Calculations on HfSi2 (space group I4/mmm) with rev-vdW-DF2 yield a volume of 16.1 Å^3/atom. Measurements on HfSi2 (Cmcm) find a volume of 16.23 Å³/atom (diffraction).
Calculations on Mg4ZrSnO8 (space group P2/m) (+4.5% biaxial strain parallel to (001), zero out-of-plane strain) with HSE06@PBE yield a calculated E_g^dir of 4.512 eV.
Calculations on ZrS (space group P4/nmm) (biaxially strained by -1.5% in the (001) plane) with GGA-PBEsol yield a DOS within ~0.2 eV of E_F of 0.653 states/eV per atom.
Calculations on FeTaN2 (space group P-6m2) with PET-OMat-S (machine-learned potential) (remark: without LO-TO splitting) yield a highest optical phonon frequency at Γ of 600 cm⁻¹.
Calculations on GeSi5 (space group P3m1) (3 GPa) with PET-MAD-S 1.6 (machine-learned potential) (remark: without LO-TO splitting) yield a highest optical phonon frequency at Γ of 521 cm⁻¹.
With vdW-DF-C09, we obtain for Sn4Pb4C5Ge3 (space group P3m1) a DOS within ~0.4 eV of E_F of 0.299 states/eV per atom.
With GGA-PBEsol, we obtain for HfZr2TiO8 (space group C222) a volume of 13.4 Å^3/atom.
Calculations on CdHgTe2 (space group P-4m2) (biaxially strained by +2% in the (100) plane) with GGA-PBE yield a volume of 38.0 Å^3/atom.